DFT results

According to r²SCAN, triclinic Na₃V₂Te₂O₁₂ (P1) has a largest atomic magnetic moment of 0.59 Bohr magnetons, a μ0M of 0.04 T and an E(lowest non-FM order) − E(FM) of 1 meV per magnetic atom.

According to r2SCAN+rVV10, monoclinic Sr₄SiI₂Br₂ (C2/m) has a crystallographic density Dx of 3.84 g/cm^3 and a cohesive energy of 3.66 eV atom⁻¹.

At the r²SCAN level, Ba4CoO5 (P4/nmm) shows a crystallographic density Dx of 6.08 g/cm^3, a decomposition energy (negative if stable) of 55 meV per atom and a cohesive energy of 5.15 eV atom⁻¹.

At the GGA-PBE level, tetragonal ScVSi (P4/nmm) shows a net magnetization of 0.1 μB per atom.

According to r²SCAN, orthorhombic RbAgO₂ (Cmcm) has a shear modulus G of 14 GPa and a Young's modulus of 36 GPa.

At the r²SCAN level, monoclinic BaAuBO₃ (C2/m) shows a crystallographic density Dx of 6.00 g/cm^3 and a cohesive energy of 5.53 eV atom⁻¹.

At the r2SCAN+U level, rhombohedral Sr₄MnO₅ (R3m) shows a formation energy from the elements of -2.8 eV atom⁻¹.

According to r²SCAN, orthorhombic Ti₅Nb₂B₁₂ (Immm) has a shear modulus G of 247.7 GPa and a Young's modulus of 566 GPa.

At the r2SCAN+rVV10 level, hexagonal YFeI (P6₃/mmc) shows a V/N of 26 Å³/atom.

At the PBEsol+DMFT at 600 K with a fixed double counting, paramagnetic level, hexagonal BaCo₅Ga₆ (P6/mmm) (double counting: fixed, kelvin: 600) shows a DMFT bandgap Eg in the PM phase of 0.0 eV, an effective mass enhancement from dynamical mean-field theory of 2.2, a linear specific-heat coefficient γ (DMFT, per f.u.) of 88.8 mJ/(mol K²), a maximum single-axis long-lived local moment of the paramagnetic phase from DMFT of 0.9 Bohr magnetons and a max. local √⟨m_z²⟩ (DMFT) of 1.65 Bohr magnetons.

According to r²SCAN, Mn2C (P-3m1) has a crystallographic density Dx of 6.49 g/cm^3, a decomposition energy (negative if stable) of 74 meV per atom, a cohesive energy of 4.69 eV atom⁻¹ and a N(EF) of 0.62 per eV per atom.

At the r2SCAN+U+rVV10 level, monoclinic LiMnO₂ (P2₁/m) shows a formation energy from the elements of -2.2 eV atom⁻¹. In experiments on LiMnO2 (Pmmn), the formation enthalpy is -839.4 kJ/mol (powder, 300 K).